{"formula": "Sc4YN5", "sg": "Immm, no. 71", "case": "+4.5% shear deformation between [100] and [010]", "xc": "PET-OMAD-S (machine-learned potential)", "E_strained − E_unstrained [meV per atom]": 11.15, "shear stress [GPa]": 6.694}
{"formula": "SnHfSr2O6", "sg": "P4/m, no. 83", "case": "pressurized to 12 GPa", "xc": "CHGNet 0.3.0+D3(BJ) (machine-learned potential)", "volume [Å³ per atom]": 13}
{"formula": "Al3NiCo", "sg": "R3m, no. 160", "xc": "PET-OMat-S (machine-learned potential)", "lowest optical phonon frequency at Γ (imaginary shown as negative) [cm-1]": 104.2}
{"formula": "Cd4HgZnS6", "sg": "Cm", "case": "at 3 GPa", "xc": "PBE", "volume [Å³ per atom]": 24}
{"formula": "MnCoNi2", "sg": "Pmmm", "case": "-3% uniaxial strain along [001]", "xc": "PBE", "volume [Å³ per atom]": 11}
{"formula": "WRb2I6", "sg": "Fm-3m, no. 225", "xc": "r2SCAN", "polycrystalline Poisson's ratio ν (Hill average)": 0.302, "speed of sound (longitudinal, polycrystalline) [km/s]": 2.018, "S-wave velocity of the polycrystalline material [km/s]": 1.074, "Debye temperature derived from elastic moduli [K]": 103.7}
{"formula": "Al2GaInS5O", "sg": "P1, no. 1", "case": "biaxial ε∥ = -3%, (001) plane", "xc": "PBEsol", "remark": "doubtful", "average electron effective mass [m0]": 0.22}
{"formula": "In3Ag5Sb4", "sg": "Pmm2, no. 25", "xc": "PBEsol", "maximum first-shell Sb–neighbour separation r_max [Å]": 3.240}
{"formula": "Zn5S2Se2Te", "sg": "Imm2", "xc": "SevenNet-l3i5 (machine-learned potential)", "bulk modulus K [GPa]": 59}
{"formula": "PtPdGeSi", "sg": "Pm, no. 6", "case": "[001] axis strained uniaxially by -2.4%", "xc": "r2SCAN", "volume [Å³ per atom]": 16}
{"formula": "NbPbSr2O6", "sg": "P4/mmm, no. 123", "xc": "LDA", "remark": "doubtful: it includes the strain energy of another functional's geometry", "ΔEf [eV/atom]": -2.6}
{"formula": "Hf2ZrNbO8", "sg": "I-42m", "xc": "PBEsol", "ΔEf [eV/atom]": -3.3}
{"formula": "rock-salt MgS", "sg": "Fm-3m", "experiment": "highest zone-centre phonon 240 cm⁻¹ (infrared spectroscopy)", "xc": "PBEsol", "remark": "without LO-TO splitting", "maximum zone-center phonon frequency (no LO-TO splitting) [cm-1]": 244}
{"formula": "ordered Cd0.5Zn0.5Se", "sg": "Pmn21, no. 31", "case": "using the CdZnS2 cell parameters", "experiment": "unstrained Cd0.5Zn0.5Se (alloy, F-43m): band gap 2.1 eV (experimental value quoted from Adachi's 2009 compilation)", "xc": "HSE06@PBE", "calculated lowest direct band-gap energy E_dir [eV]": 2.031}
{"formula": "MoW2HfN4", "sg": "P-3m1, no. 164", "xc": "PET-MAD-S 1.6 (machine-learned potential)", "remark": "without LO-TO splitting", "maximum zone-center phonon frequency (no LO-TO splitting) [cm-1]": 575}
{"formula": "RhRu3", "sg": "Pm-3m, no. 221", "case": "biaxial ε∥ = +3%, (110) plane", "xc": "PET-MAD-S 1.6 (machine-learned potential)", "E_strained − E_unstrained [meV per atom]": 40.23, "mean biaxial stress (tension positive) [GPa]": 15.04}
{"formula": "rock-salt lithium chloride", "sg": "Fm-3m, no. 225", "case": "biaxial ε∥ = +1%, (001) plane", "xc": "PBE", "remark": "doubtful", "mh* (harmonic average over directions) [m0]": 1.197}
{"formula": "clinopyroxene MgGeO3", "sg": "C2/c", "case": "+3.6% uniaxial strain along [001]", "xc": "PET-MAD-S 1.6 (machine-learned potential)", "E_strained − E_unstrained [meV per atom]": 9.389, "stress along the uniaxial loading direction (positive for tension) [GPa]": 7.731}
{"formula": "TaMoN2Br2", "sg": "P-6m2", "xc": "LDA", "remark": "doubtful: it includes the strain energy of another functional's geometry", "ΔEf [eV/atom]": -0.4}
{"formula": "ordered Hg0.5Cd0.5Se0.5Te0.5", "sg": "R3m, no. 160", "case": "using the HgZnSeTe cell parameters", "xc": "PBE0", "calculated lowest direct band-gap energy E_dir [eV]": 1.064}
{"formula": "ZrTi2Ba3O9", "sg": "Amm2, no. 38", "xc": "SevenNet-l3i5 (machine-learned potential)", "ΔEf [eV/atom]": -3.1}
{"formula": "NbVS4", "sg": "Cmmm, no. 65", "case": "biaxial ε∥ = +2%, (001) plane", "xc": "PBE", "volume [Å³ per atom]": 20}
{"formula": "strontium hafnate (SrHfO3)", "sg": "Cmcm, no. 63", "experiment": "SrHfO3 (perovskite): density 7.74 g/cm³ (from unit-cell volume)", "xc": "PBE", "lattice parameter a [Å]": 8.179, "unit-cell parameter b [Å]": 8.266, "lattice parameter c [Å]": 8.225, "ρ [g/cc]": 7.504, "average nearest-neighbor distance [Å]": 2.195, "shortest O nearest-neighbour distance [Å]": 2.085}
{"formula": "NbHfCN", "sg": "P3m1, no. 156", "xc": "PET-OMat-S (machine-learned potential)", "volume [Å³ per atom]": 12}